Calculated properties

| formula | space group | system | theory | calculated Eg [eV] | experimental value |
|---|---|---|---|---|---|
| CoTi2 | I4/mmm | ε_[110] = -1.2%, uniaxial | DFT (LDA) | 0.00 | unstrained CoTi2 (Fd-3m): band gap = 0 eV (a metal, no gap) |
| Zn6ScY | P4/mmm | - | hybrid DFT (HSE06) | 0.00 | - |
| Cd2MgTe3 | Cc | ε_[010] = +0.5%, uniaxial | hybrid DFT (HSE06) | 2.07 | - |
| Mo6Nb | R-3m | - | TPSS | 0.00 | - |
| SbB4P5 | R3m | - | DFT (r2SCAN) | 0.00 | - |
| GeSb4S7 | P-3m1 | (0001) in-plane biaxial strain of +0.75% | hybrid DFT (HSE06) | 0.78 | - |
| InAl2GaCo3 | C2/m | (001) in-plane biaxial strain of -4.5% | DFT (PBEsol) | 0.00 | - |
| NbTaC2 | P-6m2 | under an applied pressure of 10 GPa | DFT (PBEsol) | 0.00 | - |
| TiNbSe4 | Cmmm | - | HSE12 | 0.00 | - |
| CoLu3O | R-3c | - | PBEsol+DMFT | 0.00 | - |
| W2HfN3 | P2_1/m | - | HSEsol | 0.00 | - |
| Zn2Mg4S3Te3 | P3m1 | - | r2SCANh | 2.47 | - |